1. RuRh₂ (No. 139): LDA+SOC calculated energy band gap 0.00 eV
2. ordered In₀.₂₅Ga₀.₇₅P (No. 156), -3.6% (101̄0) biaxial strain, out-of-plane dimension fixed: DFT-HSE06 calculated energy band gap 1.50 eV
3. ordered In₀.₇₅Al₀.₂₅As (No. 215), in the unit cell of In₃AlSb₄: r²SCAN+rVV10 calculated energy band gap 0.00 eV
4. γ-TaNO: r²SCAN+SOC calculated energy band gap 2.64 eV [measured: optical gap 2.15 eV (roughly, at an unstated temperature)]
5. BiSbF₆ (No. 38): DD-RSH-CAM+SOC calculated energy band gap 6.48 eV
6. Sr₃Ta₂O₈ (No. 166), in the unit cell of Ba₃Ta₂O₈: DFT-HSE06 calculated energy band gap 5.31 eV
7. ZrPd2 (I4/mmm), on the lattice of TiPd2: WC calculated energy band gap 0.00 eV
8. RbAsCl₃F (No. 1): DFT-HSE06 calculated energy band gap 4.89 eV
9. Ta₃VC₂ (No. 6): SCAN calculated energy band gap 0.00 eV
10. tetragonal SrRuO₃ (No. 140), -1% strain applied along the [001] axis: DFT-PBEsol calculated energy band gap 0.00 eV [measured: unstrained SrRuO3 (Pnma): band gap 0 eV (a metal, no gap)]
11. rock-salt MgSe (No. 225), +1.5% isotropic strain within the (110) plane: MN12-L calculated energy band gap 2.99 eV [measured: unstrained MgSe (zincblende, F-43m): band gap 4.0 eV]
12. Pt3Pd3GeSi2 (P-62m): DFT-PBEsol calculated energy band gap 0.00 eV
13. ordered MgSe₀.₂₅Te₀.₇₅ (No. 121), +0.8% isotropic strain within the (001) plane: DFT-PBEsol calculated energy band gap 2.13 eV
14. ScSnTe₃ (No. 162): QSGW calculated energy band gap 1.25 eV
15. ZrCu2Ga (Fm-3m), -0.75% uniaxial strain along [111]: DFT-HSE06 calculated energy band gap 0.00 eV
16. Si₃P₄ (No. 227): optB86b-vdW calculated energy band gap 0.00 eV
17. Ca₆AgAuSn₄ (No. 139): HSEsol calculated energy band gap 0.00 eV
18. Hf2GaN (R3m), at 5 GPa: DFT-HSE06 calculated energy band gap 0.00 eV
19. PbSnO3 (R-3): DFT-PBEsol calculated energy band gap 2.89 eV [measured: PbSnO3 (Fd-3m): band gap 2.8 eV (powder, UV-vis diffuse reflectance)]
20. B₂NP (No. 122), +1% strain applied along the [100] axis: vdW-DF-cx calculated energy band gap 2.24 eV
21. MgY2O4 (Cmcm): DFT-HSE06 calculated energy band gap 4.82 eV
22. GdSF (No. 129): DFT-HSE06 calculated energy band gap 1.91 eV [measured: band gap 2.53 eV (optical absorption edge)]
23. ordered W₀.₅Mo₀.₅C (No. 38): DFT-PBEsol calculated energy band gap 0.00 eV [measured: W0.5Mo0.5C (hexagonal, P-6m2): band gap 0 eV (a metal, no gap)]
24. HfMo₂CN₂ (No. 107): DFT-HSE06 calculated energy band gap 0.00 eV